When Ta3GeN [Cmcm] is calculated with DFT (PBEsol), the average volume per atom is 14 Å³/atom.

When Sn2MoSe2Te4 [P3m1] is calculated with rev-vdW-DF2, the average volume per atom is 27 Å³/atom.

We ran HSE06 hybrid DFT on YRu2GaC [Cmcm] and found that its average volume per atom is 16 Å³/atom.

When Hf2Pt2Co2ZnGa [P-4m2] is calculated with r2SCAN meta-GGA (remark: doubtful), the average volume per atom is 15 Å³/atom.

We ran r2SCAN-L on Cr3Pd4 [I4/mmm] and found that its average volume per atom is 14 Å³/atom.

We ran DFT (PBEsol) on Cs5KBi2 [P-6m2] and found that its average volume per atom is 54 Å³/atom.

We ran r2SCAN+D3(BJ) on S [P21/c] (at 1.5 GPa) and found that its average volume per atom is 23 Å³/atom. In experiments on S (Fddd) at ambient pressure, the volume is 25.32 Å³/atom (diffraction).

When Gd2S3-type Y2O3 [Pnma] (-0.8% equibiaxial strain in (001)) is calculated with r2SCAN meta-GGA, the average volume per atom is 13 Å³/atom. Experiment gives unstrained Y2O3 (Ia-3) a volume of 14.91 Å³/atom (diffraction).